Calculated properties

triclinic W₂SeSTe₂ (space group P1, no. 1) by rVV10 → bulk elastic modulus 43 GPa
monoclinic Ca₂Pd₂Ag (space group C2/m, no. 12) by r2SCAN → V/N 21.8 Å³ per atom
hexagonal Hf₂CP (space group P6₃/mmc, no. 194) by r2SCAN → DOS within ~0.2 eV of EF 0.365 states/eV per atom
Zn2GeSiAs4 (space group I-42m) by TM (remark: doubtful: it includes the strain energy of another functional's geometry) → formation energy per atom -0.09 eV atom⁻¹
tetragonal PdCu₂In (space group P4/mmm, no. 123) by PBEsol+SOC → DOS within ~0.2 eV of EF 0.397 states/eV per atom
tetragonal LaRu₂SiAs (space group I4mm, no. 107) by HISS → DOS within ~0.2 eV of EF 0.309 states/eV per atom, Voigt–Reuss–Hill shear modulus 100.5 GPa, Hill Young's modulus EH 243.6 GPa, elastic stiffness coefficient c11 315.5 GPa, elastic stiffness coefficient c12 103.8 GPa, elastic stiffness coefficient c13 76.83 GPa
cubic CuBC₄N₄ (space group P4̄3m, no. 215) by HSE06 → computed band gap Eg 4.83 eV
orthorhombic Lu₂Ni₂Ga (space group Immm, no. 71) by r2SCAN → bulk elastic modulus 110 GPa
orthorhombic CdZnHg₂STe₃ (space group Amm2, no. 38), -2.4% biaxial strain parallel to (001) by rev-vdW-DF2 → V/N 31.7 Å³ per atom
Zn3WN4 (space group I-42m) by r2SCAN (remark: without LO-TO splitting) → highest optical phonon frequency at Γ 888 cm⁻¹
cubic Li₃As (space group Fm3̄m, no. 225) by PBEsol0 → computed direct gap Eg,dir 4.146 eV
tetragonal CoPb₂ (space group I4/mcm, no. 140) by PBEsol → DOS within ~0.4 eV of EF 0.910 states/eV per atom, Voigt–Reuss–Hill shear modulus 36.66 GPa, Hill Young's modulus EH 96.72 GPa, elastic stiffness coefficient c11 160.4 GPa, elastic stiffness coefficient c12 50.97 GPa, elastic stiffness coefficient c13 57.98 GPa
FeB-type TiSi (space group Pnma) by r2SCAN → unit-cell parameter a 6.505 angstrom, b lattice parameter 3.634 angstrom, lattice parameter c 4.988 angstrom, mass density 4.279 g/cm3, mean distance to the closest neighbouring atom 2.476 angstrom, d_min(Ti–first shell) 2.562 angstrom; vs observed: a = 6.55, b = 3.64, c = 4.99 Å (published cell of synthetic TiSi, on the paper's own axes), density 4.21 g/cm³ (X-ray)
2H-WS₂ (space group P6₃/mmc, no. 194), under 6 GPa pressure by SOGGA11 → computed band gap Eg 0.75 eV; vs observed: WS2 (layered van der Waals crystal, P63/mmc): band gap 1.4 eV (300 K, ionic liquid-gated ambipolar transistor transfer curves)
tetragonal Fr₂NbOF₅ (space group I4mm, no. 107), uniaxially strained by -4.5% along [100], zero transverse strain by r2SCAN (remark: without LO-TO splitting) → highest optical phonon frequency at Γ 890 cm⁻¹
orthorhombic Sc₂InYN₄ (space group Cmmm, no. 65) by LDA (remark: doubtful) → static relative permittivity 107.6
monoclinic GeSnSSe (space group Cm, no. 8) by LDA → V/N 22.4 Å³ per atom
monoclinic Gd₂Si₂O₇ (space group C2/m, no. 12) by HSE06 (remark: doubtful) → harmonic mean of the directional hole effective masses 2.272 m₀
TbAgTe2 (space group P-421m), at 1.5 GPa by HSE06 → computed band gap Eg 1.55 eV
Ga2AlNP2 (space group Imm2) by SCAN (remark: doubtful: it includes the strain energy of another functional's geometry) → formation energy per atom -0.52 eV atom⁻¹
monoclinic CsSbO₂ (space group C2/c, no. 15) by LAK (remark: doubtful: it includes the strain energy of another functional's geometry) → formation energy per atom -1.75 eV atom⁻¹
orthorhombic Sb₂S₃ (space group Pmn2₁, no. 31) by HSE06+D3(BJ) → computed band gap Eg 2.10 eV; vs observed: Sb2S3 (Pnma): band gap 1.62 eV
monoclinic Pb₃Sn₃SeS₅ (space group Cm, no. 8), +1.5% biaxial strain parallel to (100) by MACE-MPA-0 (machine-learned potential) → V/N 28.4 Å³ per atom
monoclinic ScSbSe₃ (space group P2₁/m, no. 11), uniaxial strain ε = +1% along [100] by rVV10 → frequency of the lowest Γ-point optical mode (negative values denote imaginary frequencies) 48.69 cm⁻¹
trigonal KNaSbH (space group P3m1, no. 156) by HISS → ΘD (elastic) 171.2 K
trigonal Cd₅ZnS₆ (space group P3m1, no. 156) by HSE06 → computed direct gap Eg,dir 2.189 eV
Y2Pt3PdZn2 (space group P3m1) by HSE06 (remark: doubtful: it includes the strain energy of another functional's geometry) → formation energy per atom -1.08 eV atom⁻¹
TiMoS3Se (space group P3m1), +2.25% uniaxial strain along [11-20] by rVV10 → V/N 19.9 Å³ per atom
tetragonal LuMgNO (space group P4/mmm, no. 123) by r2SCAN → V/N 11.9 Å³ per atom
tetragonal ZrTiPt (space group I4mm, no. 107) by PBEsol → frequency of the lowest Γ-point optical mode (negative values denote imaginary frequencies) 120.8 cm⁻¹, basal-plane ρe-ph at 300 K 23.86 μΩ·cm, phonon-limited electrical resistivity ρc at 300 K 30.87 μΩ·cm, dimensionless electron–phonon coupling λel-ph 0.491, conduction-electron mean free path at 300 K 5.307 nm
tetragonal Cd₄ZnTe₅ (space group I4̄m2, no. 119) by r2SCAN → V/N 33.9 Å³ per atom
rhombohedral IrPd (space group R3̄m, no. 166) by LDA → V/N 14.0 Å³ per atom